Computed values

| crystal | symmetry | case | observed | functional | remark | formation enthalpy [eV/atom] |
|---|---|---|---|---|---|---|
| GaGeSbS4 | I-4m2 | - | - | DFT (LDA) | - | -0.34 |
| Ga8P5As2Sb | R3m | - | - | PBE+D3(BJ) | doubtful: it includes the strain energy of another functional's geometry | -0.30 |
| Al2Zr | Fd-3m | - | Al2Zr (P63/mmc): formation enthalpy -162 kJ/mol (Knudsen effusion) | DFT (PBEsol) | - | -0.55 |
| TiZrBa2O6 | P4/mmm | initial space group P4mm | - | DFT (r2SCAN) | doubtful: it includes the strain energy of another functional's geometry | -3.50 |
| Ga3PAs2 | I-4m2 | - | - | DFT (PBE) | - | -0.36 |
| VBiCs4Cl12 | P-3m1 | - | - | DFT (PBE) | - | -1.51 |
| Ge2VSbTe5 | P3m1 | - | - | PBE+D2 | doubtful: it includes the strain energy of another functional's geometry | -0.11 |
| CoRh | P-6m2 | - | - | DFT (PBEsol) | doubtful: it includes the strain energy of another functional's geometry | 0.08 |
| Ag3ClBr2 | P-3m1 | - | - | SevenNet-0 (machine-learned potential) | - | -0.44 |
| Ti2N2O | Cmc2_1 | - | - | SevenNet-l3i5+D3(BJ) (machine-learned potential) | - | -1.81 |
| ordered Ge0.25Sn0.75O2 | R3m | - | - | DFT (PBEsol) | - | -1.31 |
| GaNi2La2As | Imm2 | - | - | DFT (PBEsol) | - | -0.80 |
| GaH2F | P4/mmm | - | - | SCAN | - | -0.75 |
| KTaO3 | Pm-3m | - | formation enthalpy -1408 kJ/mol (perovskite, powder, calorimetry) | LAK | - | -3.04 |
| BeSiCO | Amm2 | - | - | PBE+D3 | doubtful: it includes the strain energy of another functional's geometry | -0.93 |
| Ga3NPAs | P3m1 | - | - | PET-MAD-S 1.6 (machine-learned potential) | - | -0.26 |